Calculated properties

With GFN1-xTB (tight binding), we obtain for hexagonal TaMo3Se8 (P-6m2, No. 187) (remark: doubtful: it relaxed to a cell whose proportions differ from the given one's by over 8%) a volume of 20 Å³/atom.
Calculations on rhombohedral KYIn2Cl6 (R3, No. 146) (R3 order with 70% unlike pairs) with PET-MAD-S 1.6 (machine-learned potential) (remark: doubtful: it relaxed to a cell whose proportions differ from the given one's by over 8%) yield a volume of 33 Å³/atom.
Calculations on tetragonal Zr2Co2Sn (P4/mbm, No. 127) (+3% uniaxial strain along [001]) with BEEF-vdW yield a volume of 17 Å³/atom.
Calculations on monoclinic CoPSe (P21/c, No. 14) with DFT-r2SCAN yield a volume of 15 Å³/atom.
With PET-OMat-S (machine-learned potential), we obtain for orthorhombic Na2CdSiSeS3 (Cmc21, No. 36) a volume of 23 Å³/atom.
Calculations on tetragonal Bi2Sb4O8BrCl (I4/mmm, No. 139) with DFT-PBEsol yield a volume of 16 Å³/atom.
With DFT-r2SCAN, we obtain for monoclinic Au6In2Sb (C2/m, No. 12) (remark: doubtful: it relaxed to a cell whose proportions differ from the given one's by over 8%) a volume of 20 Å³/atom.
Calculations on hexagonal UReB3 (P63/mmc, No. 194) (+3.6% biaxial strain in the (0001) plane) with DFT-PBEsol yield a volume of 12 Å³/atom. When unstrained UReB3 (P63/mmc) is measured, the volume is 11.40 Å³/atom (diffraction).
Calculations on scheelite-type SrZnF4 (+1% biaxial strain in the (100) plane) with DFT-PBEsol yield a volume of 14 Å³/atom. When unstrained SrZnF4 (I41/a) is measured, the volume is 14.42 Å³/atom (diffraction).
Calculations on orthorhombic Ta5Ga6 (Cmmm, No. 65) (at 20 GPa) with DFT-r2SCAN yield a volume of 15 Å³/atom.
With SevenNet-l3i5 (machine-learned potential), we obtain for cubic RhBiSe (P213, No. 198) (+2% biaxial strain in the (111) plane) a volume of 22 Å³/atom.
Calculations on orthorhombic AgHg2InS4 (Pmn21, No. 31) with MACE-MPA-0+D3(BJ) (machine-learned potential) yield a volume of 25 Å³/atom.
With DFT-PBEsol, we obtain for tetragonal Ce2Se2BrCl (P-4m2, No. 115) (+1% uniaxial strain along [001]) a volume of 24 Å³/atom.
With optB88-vdW, we obtain for rhombohedral HgCdSTe (R3m, No. 160) a volume of 32 Å³/atom.
With DFT-PBEsol, we obtain for cubic Ti6PtIn (Pm-3, No. 200) (at 6 GPa) a volume of 16 Å³/atom.
Calculations on trigonal ZnS (P3m1, No. 156) (at 2 GPa) with r²SCAN+D3(BJ)-ATM yield a volume of 19 Å³/atom. Experiment gives ZnS (10-layer polytype, P63mc) at ambient pressure a volume of 19.76 Å³/atom (diffraction).
With PET-OMat-S (machine-learned potential), we obtain for monoclinic Cu3PtZn (C2/c, No. 15) a volume of 13 Å³/atom.
With PET-MAD-S 1.6+D3(BJ) (machine-learned potential), we obtain for 21R-SiC a volume of 10 Å³/atom. In the lab, SiC (P3m1) shows a volume of 10.34 Å³/atom (diffraction).
With DFT (LDA), we obtain for HfRu5Si4 (P4/mmm) a volume of 13 Å³/atom.
With MACE-MPA-0 (machine-learned potential), we obtain for cubic Ba3GeO (Pm-3m, No. 221) a volume of 31 Å³/atom.
Calculations on Rb3ClBr2 (P-3m1) with MACE-MPA-0+D3(BJ) (machine-learned potential) yield a volume of 38 Å³/atom.
With DFT-PBEsol, we obtain for orthorhombic Sr2Bi2S7 (Imma, No. 74) a volume of 26 Å³/atom.
With DFT-r2SCAN, we obtain for Hg2Cu2S3Te (Cm) a volume of 23 Å³/atom.
Calculations on monoclinic Ni2AuAl5 (P2, No. 3) with SevenNet-l3i5 (machine-learned potential) yield a volume of 14 Å³/atom.
Calculations on orthorhombic HgPb3Se2Te2 (Cmmm, No. 65) (-1.2% biaxial strain in the (010) plane) with vdW-DF2 yield a volume of 34 Å³/atom.
Calculations on monoclinic TlVS2O8 (C2/m, No. 12) with DFT-r2SCAN yield a volume of 14 Å³/atom.
With DFT-PBEsol, we obtain for Ta2WFe (P4/mmm) (no spin) a volume of 15 Å³/atom.
Calculations on monoclinic Ca2GaSe4 (P21/c, No. 14) with DFT-r2SCAN yield a volume of 26 Å³/atom.
With SevenNet-0 (machine-learned potential), we obtain for Mn2IrCo2CuAl2 (Fmm2) a volume of 13 Å³/atom.
Calculations on La2ScTe (R-3m) with DFT-HSE06 yield a volume of 34 Å³/atom.
Calculations on orthorhombic TaTiIr10 (Pmmm, No. 47) (-1% biaxial strain in the (001) plane) with DFT-r2SCAN yield a volume of 14 Å³/atom.
Calculations on monoclinic CdHgZn2Te4 (Cm, No. 8) (+0.5% biaxial strain in the (001) plane) with DFT-r2SCAN yield a volume of 32 Å³/atom.